DFT results

formula; symmetry; case; measured; functional; result
Fe₄LaSb₁₂; Im-3; point defect Bᵢ[0], supercell size: 34 atoms; -; DFT-PBE; max. displacement of host atoms 0.455 Å
2H beta-gallium selenide; -; 2D form, 3-layer; GaSe (P-6m2): ionisation energy 5.4 eV (ultraviolet photoemission in ultrahigh vacuum); HSE06@PBE; IP 5.70 eV
Ni₃Fe₂; C2/m; -; -; PET-OMat-S (machine-learned potential); compression modulus 158 GPa
Pt3NiSi4; Pm; Ga substituting for Pt (site 1 of 3), 8.33% Ga; -; DFT-PBE; electronic DOS in a window of about ±0.4 eV centered on the Fermi energy 0.319 states/eV per atom